Simulation summary

Calculations on cubic manganese aluminum in Pm-3m (-1.5% uniaxial strain along [111]) with r²SCAN (remark: doubtful) yield an atomic volume of 13.7 A^3/atom.

Calculations on orthorhombic CeNi in Cmcm with HSEsol+SOC yield an atomic volume of 19.2 A^3/atom.

With SevenNet-0 (machine-learned potential), we obtain for tetragonal BaRu2SnO6 in P4/mmm an atomic volume of 12.9 A^3/atom.

Calculations on rhombohedral nickel monoaluminide in R-3m with r²SCAN yield an atomic volume of 12.2 A^3/atom. Measurements on NiAl (Pm-3m) find a volume of 11.96 Å³/atom (diffraction).

With optPBE-vdW, we obtain for rhombohedral Sb4Te3 in R-3m (-0.75% biaxial strain in the (0001) plane) an atomic volume of 33.7 A^3/atom. In experiments on unstrained Sb4Te3 (R-3m), the volume is 31.50 Å³/atom (293 K, diffraction).

Calculations on Mg2AlSi2 in Immm (+0.8% uniaxial strain along [010]) with CHGNet 0.3.0 (machine-learned potential) yield an atomic volume of 18.7 A^3/atom.

With r2SCAN+D3(BJ), we obtain for triclinic C30H12O4 in P-1 (at 6 GPa) (remark: doubtful: the cell isn't fully relaxed) an atomic volume of 7.8 A^3/atom. When C30H12O4 (P-1) at ambient pressure is measured, the volume is 9.88 Å³/atom (298 K, diffraction).

With revTPSS, we obtain for tetragonal dichromium boride in I4/mcm (+2% uniaxial strain along [001]) an atomic volume of 9.2 A^3/atom. Experiment gives unstrained Cr2B (I4/mcm) a volume of 9.67 Å³/atom (diffraction).